DFT results

rhombohedral aluminum carbide by DFT-LDA (remark: without LO-TO splitting) -> highest zone-center phonon frequency 880 cm-1; vs measured: highest zone-centre phonon = 864 cm⁻¹ (the highest of six Raman-active modes, at room temperature, by Raman spectroscopy, on a powder)
SrCaCdAsP [Cmc2₁] by LAK (remark: doubtful: it includes the strain energy of another functional's geometry) -> formation energy -1.05 eV/atom
PbHgS₂ [P3m1] by DFT-LDA -> volume 28.4 Å³/atom
Ir₃Zn [P4/mmm] by HSE -> lowest optical phonon at the zone centre (negative if imaginary) 109.6 cm⁻¹
W₁₀CuAg [Immm] by EAM (force field) -> bulk modulus 247 GPa
HfNb₃CN₃ [Pm3̄m] by GGA-PBEsol -> Poisson's ratio (Hill average) 0.274, longitudinal speed of sound in a polycrystal 7.480 km/s, transverse speed of sound in a polycrystal 4.176 km/s, elastic Debye temperature 625.6 K
lutetium sulfide [Pnma] by HSE06+D3(BJ) -> volume 19.5 Å³/atom
ZrTiAg2In2 [P-4m2] by HSE -> density 7.460 g/cm³, mean distance to the nearest neighbour 2.755 Å, mean distance from Zr to its 4 nearest neighbours 2.795 Å, mean distance from Ti to its 4 nearest neighbours 2.734 Å
Hf₂FePd₉ [P3̄m1] by r²SCAN (remark: not the ground state) -> volume 15.4 Å³/atom
C₄Te₆ [P2₁/c] by rVV10 -> volume 27.5 Å³/atom
Pb4CdS3Se2 [R3m] by HSE03+SOC -> volume 26.5 Å³/atom
Pb₃SnS₃Se [R3m] by AM05 (remark: doubtful: it includes the strain energy of another functional's geometry) -> formation energy -0.48 eV/atom
CaVZnF6 [P312], +1.2% biaxial strain in the (0001) plane by HSE -> lattice constant a 5.415 Å, lattice constant c 4.796 Å, density 3.687 g/cm³, mean distance to the nearest neighbour 2.082 Å, shortest distance from Ca to its first shell of neighbours 2.300 Å, longest distance from Ca to its first shell of neighbours 2.300 Å
ZrVGe [P4/nmm] by PET-MAD-S 1.6 (machine-learned potential) -> highest zone-centre vibration of the computed cell 295.9 cm⁻¹
Au₂ZnSb [R3m] by rev-vdW-DF2 -> volume 20.8 Å³/atom
MgCd2O3 [Immm], on the lattice of MgZn2O3 by HSE -> calculated smallest direct gap 3.486 eV